{"formula": "KAgTe", "sg": "P4/nmm", "case": "uniaxially strained by +1% along [100]", "xc": "DFT-PBEsol", "volume [Å³ per atom]": 29.4}
{"formula": "Hf₂WSiC₄", "sg": "P3m1", "xc": "DFT-r2SCAN", "volume [Å³ per atom]": 13.7}
{"formula": "Ga₄As₃P", "sg": "P4̄3m", "lab value": "Ga4As3P (alloy, F-43m): band gap 1.72 eV (film, photoluminescence)", "xc": "B3LYP", "calculated band gap [eV]": 1.59}
{"formula": "Sr₂RuFeO₆", "sg": "P4/mmm", "xc": "DFT-PBEsol", "calculated band gap [eV]": 0.00}
{"formula": "GeSi₂O₆", "sg": "C2", "xc": "GW (G0W0@PBE)", "calculated band gap [eV]": 7.66}
{"formula": "CdCu2", "sg": "I4/mmm", "lab value": "CdCu2 (MgZn2 type (C14), P63/mmc): formation enthalpy -6.4 kJ/mol (298 K)", "xc": "DFT-PBEsol", "formation energy [eV per atom]": 0.05}
{"formula": "GeSi₂N₄", "sg": "Pm", "case": "uniaxially strained by +0.8% along [100]", "xc": "DFT-PBEsol", "volume [Å³ per atom]": 11.1}
{"formula": "W₂SeTe₃", "case": "isolated sheet, in-plane uniaxial ε = +0.75%, ⊥ shortest lattice translation", "xc": "HSE06@PBE", "calculated smallest direct gap [eV]": 1.640}
{"formula": "PtPd₅", "sg": "Pmmm", "xc": "PET-OMat-S (machine-learned potential)", "lowest optical phonon at the zone centre (negative if imaginary) [cm⁻¹]": 52.56}
{"formula": "high-temperature LaIr₂Si₂", "case": "uniaxially strained by +2% along [001], zero transverse strain", "lab value": "unstrained LaIr2Si2 (P4/nmm): band gap 0 eV (a metal, no gap)", "xc": "DFT-PBE", "calculated band gap [eV]": 0.00}
{"formula": "Li₂Ge₂O₅ (lithium digermanate)", "sg": "Ccc2", "case": "cell parameters taken from Li₂Si₂O₅", "xc": "DFT-PBEsol", "calculated band gap [eV]": 3.57}
{"formula": "ZrSiC₂", "sg": "P3m1", "xc": "DFT-PBE", "hole mass (harmonic mean over directions) [m_e]": 0.238}